Computed values

## Mg2 S3 Se3 Sn1 Zn3(10-10) slab (P31m, trigonal), 6.0 Å film
HSE06@PBE results
calculated direct band gap: 2.156 eV

## ordered Ba0.75Ca0.25TiO3 (Im-3m, cubic)
PBE0 results
calculated energy gap: 3.90 eV

## ordered Al1.5Ga0.5O3 (R3, rhombohedral), Cd_Ga, 1 in 4
DFT (PBE) results
calculated largest gap near E_F: 4.178 eV
calculated energy gap between occupied and unoccupied states: 0.000 eV
observed: Al1.5Ga0.5O3 (alloy, R-3c): band gap 7.88 eV (film, XPS energy-loss onset)

## InAlS2O (C2)
MACE-MPA-0 (machine-learned potential) results
bulk modulus: 69 GPa

## Fe1 Mn1(110) slab (Pm-3m, cubic), 3.9 Å film
DFT-LDA results
remark: doubtful
mean density of states in a window of roughly ±0.2 eV centred on E_F: 1.546 states/eV per atom
electron spin polarization in an energy window around E_F: 39.88 %
maximum atom-resolved spin moment: 2.521 μB

## 3R-MoSSe, two-dimensional structure, 2 layers
DFT-LDA results
remark: doubtful
ionisation energy: 6.04 eV

## H1 Li4 P1 (I41/a, tetragonal)
PET-MAD-S 1.6 (machine-learned potential) results
cell volume per atom: 14.6 Å3/atom

## Hf1 O4 Si1(110) slab (I41/amd, tetragonal), 4.6 Å film
HSE06@PBE results
calculated energy gap: 5.79 eV
observed: bulk Hf1 O4 Si1 (amorphous): band gap 6.0 eV

## MgAg6Cl8 (I4/mmm), S substituting for Cl (6-fold site), 1 in 16
DFT (PBEsol) results
energy of substitution: 1.13 eV

## ordered Sn0.25Ge0.25Si0.5O2 (C2, monoclinic)
r2SCAN meta-GGA results
cell volume per atom: 15.1 Å3/atom

## BaSrGaVO6 (F-43m)
PET-MAD-S 1.6 (machine-learned potential) results
bulk modulus: 173 GPa

## C2 Ta1 V1, slab model of the (11-20) surface, about 9 Å thick ({110} on the underlying cubic axes), with W for the outermost V
WC results
work function: 4.31 eV

## Ga1 H4 Th2 (I4/mcm, tetragonal), Sn_Ga, 1 in 6
r2SCAN meta-GGA results
unit-cell parameter a: 7.585 Å
lattice parameter c: 6.541 Å
mean distance between the dopant and its 18 nearest neighbours: 3.211 Å
change in cell volume per atom: 1.064 %

## Pb1 S1 Se1 Sn1 (R3m, rhombohedral)
WC results
minimum optical phonon frequency ω_min at the Γ point (imaginary modes negative): 61.88 1/cm

## rhombohedral Bi2Se3 (R-3m), sheet, 3 layers
PBE+D3(BJ) results
ionisation energy: 5.50 eV

## ordered In1.5Ga0.5NAs (Pm, monoclinic)
DFT (PBEsol) results
ΔE_f: 0.00 eV/atom

## Ga1 P1 (R-3m, rhombohedral)
r2SCAN+D3(BJ) results
calculated direct band gap: 1.595 eV
observed: Ga1 P1 (zincblende, F-43m): smallest direct gap 2.78 eV (300 K)

## As3 Ga4 In3 Sb4 (Cm, monoclinic), neutral In_As (next to 4 Ga), 42-atom cell
r2SCAN meta-GGA results
remark: doubtful: the moment doesn't fit the electron count, so bands are partly filled on this k-mesh
calculated energy gap between occupied and unoccupied states: 0.000 eV

## In1 Ni2 Sb1(010) slab (Pmn21, orthorhombic), 18.3 Å film
DFT (PBEsol) results
mean nearest-neighbour distance: 2.538 Å
geometric slab thickness excluding atomic radii: 17.51 Å
shortest nearest-neighbor distance: 2.442 Å

## α-As2Se3, two-dimensional structure, 1 layer
PBE0@PBE results
calculated direct band gap: 3.515 eV
observed: bulk As2Se3 (phase not stated): smallest direct gap 2.0 eV (single crystal, 300 K, optical absorption)

## ordered Ge0.5Si0.5O2(110) slab (C2221, orthorhombic), 5.1 Å film
DFT (PBE) results
electron affinity χ: 4.24 eV

## Fe1 Pd1(11-20) slab (R-3m, rhombohedral), 8.0 Å film
DFT (PBEsol) results
mean nearest-neighbour distance: 2.530 Å
geometric slab thickness excluding atomic radii: 6.715 Å
shortest nearest-neighbor distance: 2.413 Å

## Nb1 O5 Ta1(010) slab (P21/m, monoclinic), 7.7 Å film
HSE06@PBE results
calculated energy gap: 4.34 eV

## Hf1 Pt1 Si2 (Pmc21, orthorhombic), under -1.2% of biaxial strain in the (010) plane (on the ordered crystal's own axes)
DFT-LDA results
remark: doubtful: the average over energy may be far from the value at the Fermi level itself, and can even change the other way
mean density of states in a window of roughly ±0.4 eV centred on E_F: 0.463 states/eV per atom

## Ge2 Hf1 N8 Si2 Sn1 (Pm, monoclinic)
PET-MAD-S 1.6 (machine-learned potential) results
cell volume per atom: 13.0 Å3/atom

## Al2 C1 Te1 (R3m, rhombohedral), neutral Te_i, 28-atom cell, from the pure elements
MS2 results
remark: doubtful: it includes the strain energy of another functional's geometry
ΔE_f: 1.23 eV

## WP2 (C2/m), (100) surface, 14.8 Å film
DFT (PBEsol) results
mean density of states in a window of roughly ±0.2 eV centred on E_F: 0.417 states/eV per atom

## Sn2Si2S2Te5Se, sheet
PET-OMat-S (machine-learned potential) results
alloy formation energy referenced to the corresponding SnSiSSe3 and SnSiSTe3 sheets: -1.347 meV atom⁻¹

## Ag2 Bi1 Li4 Pb1(11-20) slab (R3m, rhombohedral), 9.4 Å film
r2SCAN+SOC results
remark: doubtful: it includes the strain energy of another functional's geometry
surface formation energy: 0.54 J m-2

## tetragonal PbTiO3
HSE03 results
calculated energy gap: 3.00 eV

## Au2 Cu3 Pd1 Sn6 (R3, rhombohedral)
PET-MAD-S 1.6 (machine-learned potential) results
ΔE_f: -0.12 eV/atom

## rock-salt LaAs(001) slab, 9.3 Å film
PBE+D3(BJ) results
surface formation energy: 0.84 J m-2